Calculated properties

Compound & Symmetry & Case & Functional & Remark & Result & measured \\
\hline
PdTi & Cmcm & - & DFT (r2SCAN) & - & maximum local magnetic moment 0.31 μ_B; spontaneous magnetization 0.00 T; spin polarization ratio at the Fermi energy (absolute value) 0.0 %; energy advantage of parallel spin alignment over the best alternative arrangement -5 meV per magnetic atom & - \\
FeTi3B5 & P-3m1 & - & DFT (r2SCAN) & the magnetic order is undecided & magnetic moment per atom 0.00 μB/atom & - \\
MnO & Pmn2_1 & transition: Néel & PBE force theorem, Monte Carlo & - & Néel temperature from the magnetic force theorem 403 K & MnO (Fm-3m): Néel temperature = 120 K (powder, approximate, polarized neutron diffraction) \\
GaYBa2Te5 & P-1 & - & hybrid DFT (HSE06) & - & calculated minimum direct band gap 2.11 eV & GaYBa2Te5 (Cmc21): band gap = 1.08 eV (powder, diffuse reflectance) \\
Rh2CaAs2 & I4/mmm & no spin & DFT (r2SCAN) & - & E_form -0.84 eV atom⁻¹ & - \\
Ag3NaS2 & Fd-3m & start: r²SCAN & GW (G0W0@r2SCAN) & - & calculated bandgap energy 2.11 eV & - \\
Nd2TeS2 & P-3m1 & (01-12)-oriented surface & DFT (r2SCAN) & - & surface formation energy 0.55 J/m2 & - \\
VLi5F8 & Cmmm & - & r2SCAN+U & the magnetic order is undecided & maximum local magnetic moment 1.51 μ_B; spontaneous magnetization 0.17 T; energy advantage of parallel spin alignment over the best alternative arrangement 0.0 meV per magnetic atom & - \\
CrK3O4 & C2 & - & r2SCAN+U & - & E_form -1.95 eV atom⁻¹ & - \\
YTlS2 & R-3m & - & hybrid DFT (HSE06) & - & calculated bandgap energy 2.07 eV & - \\
NaCl-type RbI & - & - & DFT (r2SCAN) & - & E_form -1.73 eV atom⁻¹ & formation enthalpy = -334 kJ/mol (cubic, 298 K) \\
Fe3(PO4)2·8H2O & C2/m & - & r2SCAN+U+rVV10 & the magnetic order is undecided & magnetic moment per atom 0.11 μB/atom & - \\